{"formula": "Na4AuCoO5", "sg": "Cmcm, no. 63", "xc": "PBE+U", "enthalpy of formation [eV per atom]": -1.47}
{"formula": "BaSrAl8", "sg": "Cmmm, no. 65", "xc": "GGA-PBEsol", "enthalpy of formation [eV per atom]": -0.27}
{"formula": "zirconium tin carbide MAX phase", "xc": "DFT-LDA", "enthalpy of formation [eV per atom]": -0.89}
{"formula": "FeB2N3", "sg": "R32, no. 155", "case": "FM state", "xc": "r²SCAN", "remark": "doubtful: it includes the strain energy of another functional's geometry", "enthalpy of formation [eV per atom]": -0.47}
{"formula": "AlB2-type tantalum diboride", "sg": "P6/mmm, no. 191", "experimental value": "formation enthalpy -194.7 kJ/mol (298 K, calorimetry)", "xc": "DFT-LDA", "enthalpy of formation [eV per atom]": -0.71}
{"formula": "Ag2NiSn", "sg": "Pmm2, no. 25", "xc": "GGA-PBE", "enthalpy of formation [eV per atom]": 0.10}
{"formula": "W5Te8", "sg": "P-3m1, no. 164", "xc": "LAK", "remark": "doubtful: it includes the strain energy of another functional's geometry", "enthalpy of formation [eV per atom]": 0.54}
{"formula": "CaSnO2", "sg": "P4mm", "xc": "DFT-LDA", "remark": "doubtful: it includes the strain energy of another functional's geometry", "enthalpy of formation [eV per atom]": -2.26}
{"formula": "Y2ScInN4", "sg": "P2/m, no. 10", "xc": "r²SCAN", "remark": "doubtful: it includes the strain energy of another functional's geometry", "enthalpy of formation [eV per atom]": -1.51}
{"formula": "YGaO3", "sg": "R-3c, no. 167", "xc": "DFT-LDA", "remark": "doubtful: it includes the strain energy of another functional's geometry", "enthalpy of formation [eV per atom]": -3.02}
{"formula": "Al6PAs5", "sg": "Pm, no. 6", "xc": "GGA-PBE", "remark": "doubtful: it includes the strain energy of another functional's geometry", "enthalpy of formation [eV per atom]": -0.52}
{"formula": "WMo2N3", "sg": "Cmc2_1, no. 36", "xc": "PET-OMAD-S (machine-learned potential)", "enthalpy of formation [eV per atom]": -0.55}
{"formula": "Cd2AuAg", "sg": "Fm-3m, no. 225", "xc": "GGA-PBE", "enthalpy of formation [eV per atom]": -0.14}
{"formula": "zinc metastannate (ZnSnO3)", "sg": "R32, no. 155", "xc": "PBE+D3(BJ)", "enthalpy of formation [eV per atom]": -1.47}
{"formula": "fct CoPt", "xc": "vdW-DF-C09", "enthalpy of formation [eV per atom]": -0.07}
{"formula": "Pb2SnZr3O9", "sg": "P4/mmm, no. 123", "xc": "GGA-PBE", "remark": "doubtful: it includes the strain energy of another functional's geometry", "enthalpy of formation [eV per atom]": -2.53}
{"formula": "calcium orthoplumbate (Ca2PbO4)", "sg": "Pbam, no. 55", "xc": "PBE+D3(BJ)", "remark": "doubtful: it includes the strain energy of another functional's geometry", "enthalpy of formation [eV per atom]": -2.26}
{"formula": "PbCuTiO4", "sg": "I4mm, no. 107", "xc": "rev-vdW-DF2", "enthalpy of formation [eV per atom]": -1.69}
{"formula": "Hf5Nb2N7", "sg": "C2/m, no. 12", "xc": "r²SCAN", "enthalpy of formation [eV per atom]": -1.69}
{"formula": "PdAuSn8", "sg": "C222, no. 21", "xc": "LAK", "remark": "doubtful: it includes the strain energy of another functional's geometry", "enthalpy of formation [eV per atom]": 0.15}
{"formula": "LiSnO3", "sg": "P4mm, no. 99", "xc": "GGA-PBEsol", "enthalpy of formation [eV per atom]": -1.33}
{"formula": "Cu3Al", "sg": "P63/mmc", "experimental value": "Cu3Al (phase not stated): formation enthalpy -16.8 kcal/mol (298 K)", "xc": "r²SCAN", "enthalpy of formation [eV per atom]": -0.20}
{"formula": "Cd2SO", "sg": "P4/mmm, no. 123", "xc": "SevenNet-0 (machine-learned potential)", "enthalpy of formation [eV per atom]": -0.61}
{"formula": "schafarzikite (FeSb2O4)", "xc": "GGA-PBE", "enthalpy of formation [eV per atom]": -1.21}